Cs2PbCdBr6 (#123) by PET-OMat-S (machine-learned potential) => K0 21 GPa
PdPt3Ge4 (Pm) by SevenNet-l3i5 (machine-learned potential) => K0 129 GPa
Ta3WMo2 (#38) by PBEsol => K0 248 GPa
HfZr2N3 (#71) by PET-OMAD-S (machine-learned potential) => K0 250 GPa
Nb2WVO8 (#35) by SevenNet-l3i5 (machine-learned potential) (remark: not the ground state; doubtful: it relaxed to a cell whose proportions differ from the given one's by over 8%) => K0 175 GPa
LuInTa2O8 (#3) by SevenNet-l3i5 (machine-learned potential) => K0 155 GPa
CsKCl2 (P4/mmm) by PBE+D3(BJ) => K0 19 GPa
Mg4S2TeSe (Pm) by PET-MAD-S 1.6+D3(BJ) (machine-learned potential) => K0 50 GPa
CsScCl3 (Pm-3m) by PBE => K0 34 GPa
Mg6SiSn2 (#71) by MACE-MPA-0+D3(BJ) (machine-learned potential) => K0 55 GPa
W3MoGe2Si6 (Imm2) by PET-OMat-S (machine-learned potential) => K0 200 GPa
CdGeZn2Sn2O8 (#12) by SevenNet-0 (machine-learned potential) => K0 118 GPa
InGa2Al3As5P (#8) by PET-OMat-S (machine-learned potential) => K0 63 GPa
MgZnHf2O6 (#146) by SevenNet-l3i5 (machine-learned potential) => K0 139 GPa
Ni2Cu3Ag (#38) by EAM (force field) => K0 113 GPa
PtAu3Ag (#1) by PET-OMat-S (machine-learned potential) => K0 142 GPa
Li4Zn4AsP3 (P-43m) by PBEsol => K0 68 GPa
elemental silver by PBE => K0 91 GPa [experimental value: bulk modulus 103.8 GPa (300 K, adiabatic)]
Al2Ga4P3As3 (Cm) by PBE => K0 70 GPa
MnCo6Pt (P4/mmm) by PET-OMat-S (machine-learned potential) => K0 78 GPa
Hf2ZrS6 (C2/m) by MACE-MPA-0+D3(BJ) (machine-learned potential) => K0 47 GPa
In5Al3P7As (#8) by SevenNet-0 (machine-learned potential) => K0 64 GPa
GaAlTe2 (#156) by PET-MAD-S 1.6+D3(BJ) (machine-learned potential) => K0 24 GPa
In2AlGaS6 (R3) by r2SCAN => K0 89 GPa
InBGaAl2P5 (#160) by PET-MAD-S 1.6 (machine-learned potential) => K0 85 GPa
Al2SbAs (#115) by RPBE+D3 => K0 61 GPa
RuCoNi (#156) by PBEsol => K0 256 GPa
Zr3InN4 (#221) by PBE => K0 208 GPa
Ti2TaNbO8 (Immm) by MACE-MPA-0 (machine-learned potential) => K0 196 GPa
Hf3Zr2N5 (Immm) by PET-OMAD-S (machine-learned potential) => K0 257 GPa
Na2BiSbO4 (#5) by PBE => K0 36 GPa
Bi4SeS3I4 (#6) by LDA => K0 27 GPa